First-principles data

At the PBE level, barium zincate (P3_121) shows a mean atomic volume of 17.3 Å3/atom. Experimentally, it has a volume of 16.84 Å³/atom (diffraction).
According to r2SCAN+rVV10, Sc2VO8As (I-4m2) has a mean atomic volume of 11.5 Å3/atom.
At the r2SCAN+D4 level, H3F6N (R3) shows a ρ_calc of 1.90 g/cm^3 and a signed distance to the hull of all other phases (positive above) of 35 meV/atom.
According to r2SCAN+rVV10, Sn2AgNaTe3 (R3m) (remark: without LO-TO splitting) has a highest Γ-point phonon frequency of 215 cm⁻¹.
At the PBE level, Ir2Hf2GeTe (P-4m2) shows a net magnetic moment μ of 0.00 μ_B/atom.
At the r²SCAN level, barium orthotitanate (C2/m) shows a net magnetic moment μ of 0.00 μ_B/atom.
According to the Bethe-Salpeter equation (on r2SCAN's bands), Y2CBr2 (R-3m) has a total oscillator strength density of the lowest-lying bright exciton of 2.15 per nm³, an energy of the lowest singlet exciton relative to the lowest triplet of 30.9 meV, a lowest bright exciton oscillator strength for optimally polarised light of 3.2 per nm³, a Bethe-Salpeter binding energy Eb of the first singlet exciton of 0.261 eV and an energy of the first bright exciton relative to the lowest singlet exciton of 11 meV.
At the r2SCAN+rVV10 level, vacancy-ordered double perovskite cesium tin(IV) iodide shows a mean atomic volume of 43.5 Å3/atom. Experiment gives it a volume of 43.67 Å³/atom (293 K, diffraction).
At the a learned potential, at 300 K with vibrations, on a structure that the potential relaxed and DFT didn't level, Zn5Ag4Mo (P4/mmm) shows a V(300 K) from an ML potential including phonons of 15.49 Å3/atom.
According to r2SCAN+rVV10, ThGeTe (I4/mmm) has an E_form of -1.15 eV per atom.
According to r2SCAN+rVV10, PdTe3Se2 (P-3m1) has a flat-surface absorptance averaged over the solar spectrum of 22 %, a localized surface plasmon resonance quality factor −ε1/ε2 at 633 nm of 1.27, a R(633 nm) of 81 %, a visible light transmittance of a film 10 nm thick of 20 %, a ΔR between polarizations at 633 nm of 1 points and an average interband ε2 from 800 to 2500 nm of 88.0.
According to r²SCAN, TlCs3Cl4 (Fmm2) has a calculated energy band gap of 4.44 eV.